Computed values

At the r2SCAN level, IrBiSb (P2<sub>1</sub>/c) shows a formation energy from the elements of -0.26 eV per atom. At the r2SCAN level, ScPd2B (P6222) shows a formation energy from the elements of -0.68 eV per atom. At the PBEsol level, Ni<sub>2</sub>Pd<sub>6</sub>Te (C2/m) shows a formation energy from the elements of -0.09 eV per atom. According to r2SCAN, FeBeSi (Fdd2) has a formation energy from the elements of -0.27 eV per atom. According to r2SCAN, SrNbWO<sub>6</sub> (P4<sub>2</sub>/mmc) has a formation energy from the elements of -2.83 eV per atom. At the r²SCAN+rVV10 level, ScAg3Sb2 (R-3m) shows a formation energy from the elements of -0.18 eV per atom. At the r²SCAN+rVV10 level, YMnTe3 (P21/m) shows a formation energy from the elements of -0.99 eV per atom. According to r2SCAN, Zn<sub>2</sub>InO<sub>4</sub> (P-1) has a formation energy from the elements of -1.52 eV per atom. According to r²SCAN+rVV10, Bi<sub>4</sub>Te<sub>5</sub> (P-3m1) has a formation energy from the elements of -0.25 eV per atom. As measured, it has a formation enthalpy of -149.2 kJ/mol (powder, 298 K, EMF of concentration cells). According to r2SCAN, YAg<sub>3</sub> (P4/mmm) (spin polarization neglected) has a formation energy from the elements of -0.18 eV per atom. According to rev-vdW-DF2, K<sub>3</sub>TaSe<sub>5</sub> (P2<sub>1</sub>) has a formation energy from the elements of -0.97 eV per atom. At the r2SCAN level, Mn<sub>2</sub>In (I4/mmm) shows a formation energy from the elements of -0.02 eV per atom. According to r²SCAN+rVV10, ScCr<sub>3</sub>As<sub>3</sub> (C2/m) has a formation energy from the elements of -0.63 eV per atom. According to r2SCAN, Dy<sub>2</sub>PdGeO<sub>6</sub> (P-1) has a formation energy from the elements of -2.63 eV per atom. According to r²SCAN+rVV10, MoNi2ZnP3 (Pm) has a formation energy from the elements of -0.47 eV per atom. According to r²SCAN+rVV10, Ag<sub>3</sub>GaSnO<sub>5</sub> (P2<sub>1</sub>/c) has a formation energy from the elements of -1.18 eV per atom.